Computed values

In the lab, Cu2CdGeS4 (Pmn21) shows a volume of 19.85 Å³/atom (diffraction). Within DFT (LDA), Cu2CdGeS4 (I-42m) is found to have a volume of 18.9 Å³/atom.